{"formula": "Ga3Al5N8", "sg": "#156", "xc": "M08-HX", "theoretical band gap [eV]": 7.3}
{"formula": "PoGa2Se4", "sg": "#87", "xc": "LDA+SOC", "theoretical smallest direct gap [eV]": 1.796}
{"formula": "Sn3Si2Ge2C3", "sg": "#8", "xc": "HSE", "volume [Å³/atom]": 17}
{"formula": "lanthanum niobate (LaNbO4)", "sg": "#88", "case": "biaxially strained by +0.8% in the (001) plane", "xc": "TM", "volume [Å³/atom]": 14, "measured": "unstrained LaNbO4 (C2/c): volume = 13.95 Å³/atom (diffraction)"}
{"formula": "rock-salt lead selenide", "case": "applied [001]–[110] shear of +5.4%", "xc": "SCAN", "energy relative to the unstrained cell [meV/atom]": 4.892, "shear stress [GPa]": 0.990}
{"formula": "Ti2Pt3", "sg": "#12", "xc": "HSE", "theoretical band gap [eV]": 0.0}
{"formula": "CaGaN", "sg": "#129", "xc": "DFT-LDA", "volume [Å³/atom]": 15, "measured": "volume = 16.05 Å³/atom (diffraction)"}
{"formula": "BaSr2Y4O9", "sg": "R3", "xc": "rSCAN", "remark": "doubtful: it includes the strain energy of another functional's geometry", "formation energy [eV/atom]": -3.5}
{"formula": "Ga3AlN4", "sg": "#25", "xc": "optB88-vdW", "remark": "doubtful: it includes the strain energy of another functional's geometry", "formation energy [eV/atom]": -0.8}
{"formula": "Co3In2Ge", "sg": "#65", "xc": "PET-OMat-S (machine-learned potential)", "lowest optical phonon at the zone centre (negative if imaginary) [cm⁻¹]": 70.51}
{"formula": "nitinol (TiNi)", "sg": "#129", "xc": "r²SCAN", "formation energy [eV/atom]": -0.3, "measured": "TiNi (Pm-3m): formation enthalpy = -62.19 kJ/mol (solution calorimetry in liquid Al)"}
{"formula": "Rb2K2Ag2AsP", "sg": "#6", "xc": "r²SCAN", "remark": "doubtful: two programs disagree under PBEsol", "hole mass (harmonic mean over directions) [m_e]": 2.747}